Calculated properties

| Compound | Space group | System | measured | Method | Result |
|---|---|---|---|---|---|
| ordered Ge<sub>0.5</sub>Si<sub>0.5</sub>O<sub>2</sub> | Cmmm, no. 65 | -1.6% uniaxial strain along [100] | - | DFT-PBEsol | lattice parameter along the a axis 5.965 Å; b lattice parameter 6.120 Å; c-axis length 2.801 Å; density ρ 5.349 g/cc; average distance from each atom to its closest neighbor 1.795 Å; minimum distance from Si to its nearest neighbors 1.768 Å |
| AlB2-type HfB<sub>2</sub> | P6/mmm, no. 191 | - | a = 3.14, c = 3.47 Å (C32), density 11.2 g/cm³ (AlB2 type, X-ray density) | DFT-PBEsol | lattice parameter along the a axis 3.129 Å; c-axis length 3.452 Å; density ρ 11.36 g/cc; average distance from each atom to its closest neighbor 2.037 Å; minimum distance from Hf to its nearest neighbors 2.498 Å; longest Hf bond length in the first coordination shell 2.498 Å |
| Sc<sub>2</sub>GaP<sub>3</sub> | P-6m2, no. 187 | - | - | DFT-r2SCAN | lattice parameter along the a axis 3.710 Å; c-axis length 9.351 Å; density ρ 3.763 g/cc; average distance from each atom to its closest neighbor 2.638 Å |
| CaWO<sub>3</sub> | Pm-3m, no. 221 | at 4 GPa | - | DFT-r2SCAN | lattice parameter along the a axis 3.926 Å; density ρ 7.460 g/cc; average distance from each atom to its closest neighbor 2.126 Å; minimum distance from O to its nearest neighbors 1.963 Å; longest O bond length in the first coordination shell 1.963 Å; volume change -1.770 % |
| SnSiO4 | Cmmm | +1.5% biaxial strain in the (010) plane | - | DFT-PBEsol | lattice parameter along the a axis 6.374 Å; b lattice parameter 6.415 Å; c-axis length 3.001 Å; density ρ 5.704 g/cc; average distance from each atom to its closest neighbor 1.864 Å; minimum distance from Sn to its nearest neighbors 2.050 Å |
| RbK2Fe2O4 | Fdd2 | - | - | PBE+U | lattice parameter along the a axis 6.065 Å; b lattice parameter 11.68 Å; c-axis length 17.64 Å |
| HfTi<sub>2</sub>V<sub>2</sub>N<sub>5</sub> | R3m, no. 160 | - | - | DFT-PBE | lattice parameter along the a axis 3.024 Å; c-axis length 36.70 Å; density ρ 7.649 g/cc; average distance from each atom to its closest neighbor 2.121 Å; minimum distance from V to its nearest neighbors 2.090 Å; longest V bond length in the first coordination shell 2.098 Å |
| K<sub>2</sub>Ti<sub>7</sub>Cr<sub>2</sub>O<sub>19</sub> | C2/m, no. 12 | - | - | PBE+U | lattice parameter along the a axis 12.64 Å; b lattice parameter 3.812 Å; c-axis length 15.70 Å; conventional-cell β 104.1 ° |
| WS<sub>2</sub> | P6<sub>3</sub>/mmc, no. 194 | -0.5% biaxial strain in the (0001) plane | unstrained WS2 (tungstenite, P63/mmc): a = 3.154, c = 12.362 Å, density 7.75 g/cm³ | PBE+D3(BJ) | lattice parameter along the a axis 3.138 Å; c-axis length 12.15 Å; density ρ 7.948 g/cc; average distance from each atom to its closest neighbor 2.404 Å; minimum distance from W to its nearest neighbors 2.404 Å; longest W bond length in the first coordination shell 2.404 Å |
| FeAl<sub>2</sub>F<sub>9</sub> | P-3m1, no. 164 | - | - | DFT-PBE | lattice parameter along the a axis 5.289 Å; c-axis length 6.507 Å; density ρ 2.958 g/cc; average distance from each atom to its closest neighbor 1.841 Å; minimum distance from Fe to its nearest neighbors 1.952 Å; longest Fe bond length in the first coordination shell 1.952 Å |
| MgY<sub>4</sub>ScOs<sub>2</sub> | R-3m, no. 166 | - | - | DFT-PBE | lattice parameter along the a axis 5.012 Å; c-axis length 24.74 Å; density ρ 7.454 g/cc; average distance from each atom to its closest neighbor 3.049 Å; minimum distance from Os to its nearest neighbors 3.033 Å; longest Os bond length in the first coordination shell 3.599 Å |
| ordered Hf<sub>0.5</sub>Ti<sub>0.5</sub>Si | P2<sub>1</sub>/m, no. 11 | - | - | DFT-PBE | lattice parameter along the a axis 5.141 Å; b lattice parameter 3.713 Å; c-axis length 6.750 Å; density ρ 7.282 g/cc; average distance from each atom to its closest neighbor 2.537 Å; conventional-cell β 90.96 ° |
| Mo4As3P | C2 | - | - | DFT (LDA) | lattice parameter along the a axis 4.635 Å; b lattice parameter 11.35 Å; c-axis length 4.635 Å; density ρ 8.713 g/cc; average distance from each atom to its closest neighbor 2.474 Å; conventional-cell β 90.24 ° |
| CoPtGeSi | P2<sub>1</sub>, no. 4 | -1.2% uniaxial strain along [100] | - | DFT-PBE | lattice parameter along the a axis 4.820 Å; b lattice parameter 4.601 Å; c-axis length 5.051 Å; density ρ 10.65 g/cc; average distance from each atom to its closest neighbor 2.398 Å; minimum distance from Pt to its nearest neighbors 2.390 Å |
| LaAu | Cmcm, no. 63 | at 1 GPa | LaAu (Cmcm): a = 3.95, b = 11.2, c = 4.78 Å (on the paper's own axes) | DFT-PBEsol | lattice parameter along the a axis 3.917 Å; b lattice parameter 11.31 Å; c-axis length 4.735 Å; density ρ 10.63 g/cc; average distance from each atom to its closest neighbor 3.093 Å; minimum distance from Au to its nearest neighbors 3.059 Å |
| Li2CoTiO4 | P2/m | - | - | DFT-PBEsol | lattice parameter along the a axis 4.917 Å; b lattice parameter 2.872 Å; c-axis length 5.181 Å; density ρ 4.486 g/cc; average distance from each atom to its closest neighbor 1.979 Å; conventional-cell β 110.9 ° |
| Cs2InBiBrCl5 | I4mm | -0.75% uniaxial strain along [001] | - | DFT-PBE | lattice parameter along the a axis 8.125 Å; c-axis length 11.74 Å; density ρ 3.629 g/cc; average distance from each atom to its closest neighbor 2.984 Å; minimum distance from Bi to its nearest neighbors 2.735 Å; longest Bi bond length in the first coordination shell 2.886 Å |
| WSSe | Pm, no. 6 | -1.2% biaxial strain in the (001) plane | - | PBE+D3(BJ) | lattice parameter along the a axis 5.498 Å; b lattice parameter 3.177 Å; c-axis length 12.57 Å; density ρ 8.922 g/cc; average distance from each atom to its closest neighbor 2.442 Å; minimum distance from S to its nearest neighbors 2.395 Å |
| ordered Sr<sub>0.5</sub>Ca<sub>0.5</sub>Al<sub>2</sub>Si<sub>2</sub> | P2/m, no. 10 | -3% biaxial strain in the (001) plane | - | DFT-PBE | lattice parameter along the a axis 7.000 Å; b lattice parameter 4.068 Å; c-axis length 7.387 Å; density ρ 2.747 g/cc; average distance from each atom to its closest neighbor 2.585 Å; minimum distance from Al to its nearest neighbors 2.461 Å |
| 2H-CuAlO2 | P63/mmc | at 5 GPa | CuAlO2 (P63/mmc) at ambient pressure: a = 2.863, c = 11.314 Å; CuAlO2 (rhombohedral, R-3m) at ambient pressure: density 5.104 g/cm³ (X-ray) | DFT-PBEsol | lattice parameter along the a axis 2.818 Å; c-axis length 11.23 Å; density ρ 5.266 g/cc; average distance from each atom to its closest neighbor 1.855 Å; minimum distance from O to its nearest neighbors 1.843 Å; longest O bond length in the first coordination shell 1.892 Å |
| Na2CeYSe4 | C2/m | - | - | DFT-PBEsol | lattice parameter along the a axis 13.96 Å; b lattice parameter 4.164 Å; c-axis length 7.216 Å; density ρ 4.751 g/cc; average distance from each atom to its closest neighbor 2.899 Å; conventional-cell β 99.93 ° |
| Zr3Si3N8 | R-3m | +1% uniaxial strain along [11-20] | - | DFT-PBEsol | lattice parameter along the a axis 5.872 Å; c-axis length 15.18 Å; density ρ 5.127 g/cc; average distance from each atom to its closest neighbor 1.967 Å; minimum distance from Zr to its nearest neighbors 2.015 Å; longest Zr bond length in the first coordination shell 2.186 Å |
| cubic perovskite BaRuO<sub>3</sub> | - | at 8 GPa | BaRuO3 (Pm-3m) at ambient pressure: a = 4.006 Å (powder X-ray diffraction) | DFT-PBEsol | lattice parameter along the a axis 3.919 Å; density ρ 7.899 g/cc; average distance from each atom to its closest neighbor 2.122 Å; minimum distance from Ru to its nearest neighbors 1.960 Å; longest Ru bond length in the first coordination shell 1.960 Å; volume change -3.860 % |
| CSi<sub>3</sub> | P3m1, no. 156 | - | - | DFT-r2SCAN | lattice parameter along the a axis 3.416 Å; c-axis length 11.67 Å; density ρ 2.712 g/cc; average distance from each atom to its closest neighbor 2.044 Å; minimum distance from C to its nearest neighbors 1.905 Å; longest C bond length in the first coordination shell 2.052 Å |
| ordered Ge<sub>1.5</sub>Si<sub>1.5</sub>N<sub>4</sub> | Imm2, no. 44 | -1.5% uniaxial strain along [100] | - | DFT-PBE | lattice parameter along the a axis 5.599 Å; b lattice parameter 5.700 Å; c-axis length 8.101 Å; density ρ 5.320 g/cc; average distance from each atom to its closest neighbor 1.865 Å; minimum distance from Ge to its nearest neighbors 1.860 Å |
| InGa3Al2N6 | R3 | +3% biaxial strain in the (0001) plane | - | DFT-PBEsol | lattice parameter along the a axis 5.739 Å; c-axis length 15.33 Å; density ρ 5.262 g/cc; average distance from each atom to its closest neighbor 1.955 Å; minimum distance from Ga to its nearest neighbors 1.965 Å; longest Ga bond length in the first coordination shell 2.034 Å |
| PbTiO<sub>3</sub> | Pm-3m, no. 221 | - | a = 3.96 Å (cubic perovskite); PbTiO3 (perovskite, P4mm): density 8.014 g/cm³ (from unit-cell volume) | DFT (LDA) | lattice parameter along the a axis 3.882 Å; density ρ 8.601 g/cc; average distance from each atom to its closest neighbor 2.102 Å |
| BaTiO<sub>3</sub> | Amm2, no. 38 | +1% biaxial strain in the (100) plane | BaTiO3 (Amm2): a = 3.99, b = 5.669, c = 5.682 Å (diffraction, on the paper's own axes); unstrained BaTiO3 (tetragonal, P4mm): density 5.9988 g/cm³ (single crystal, 298 K) | DFT-PBEsol | lattice parameter along the a axis 3.935 Å; b lattice parameter 5.741 Å; c-axis length 5.764 Å; density ρ 5.948 g/cc; average distance from each atom to its closest neighbor 2.063 Å; minimum distance from O to its nearest neighbors 1.857 Å |
| Sr2SnS4 | Ama2 | -1.2% biaxial strain in the (010) plane | Sr2SnS4 (Ama2): a = 9.977, b = 10.311, c = 7.243 Å (powder X-ray diffraction, on the paper's own axes); unstrained Sr2SnS4 (orthorhombic): density 3.76 g/cm³ (X-ray density) | DFT-PBEsol | lattice parameter along the a axis 9.827 Å; b lattice parameter 10.35 Å; c-axis length 7.122 Å; density ρ 3.870 g/cc; average distance from each atom to its closest neighbor 2.531 Å; minimum distance from S to its nearest neighbors 2.390 Å |
| HfNb2CN2 | P-3m1 | - | - | DFT-PBEsol | lattice parameter along the a axis 3.149 Å; c-axis length 7.672 Å; density ρ 10.19 g/cc; average distance from each atom to its closest neighbor 2.200 Å |
| Ge<sub>6</sub>SSe<sub>2</sub>Te<sub>3</sub> | C2, no. 5 | +1% biaxial strain in the (001) plane | - | DFT-PBE | lattice parameter along the a axis 7.160 Å; b lattice parameter 13.08 Å; c-axis length 7.066 Å; density ρ 5.417 g/cc; average distance from each atom to its closest neighbor 2.665 Å; minimum distance from Ge to its nearest neighbors 2.466 Å |
| beta-NbNO | - | +1.5% uniaxial strain along [001] | NbNO (P21/c): a = 4.97, b = 5.033, c = 5.193 Å (298 K, X-ray diffraction, on the paper's own axes) | DFT-PBE | lattice parameter along the a axis 4.983 Å; b lattice parameter 5.028 Å; c-axis length 5.290 Å; density ρ 6.253 g/cc; average distance from each atom to its closest neighbor 2.007 Å; minimum distance from Nb to its nearest neighbors 1.987 Å |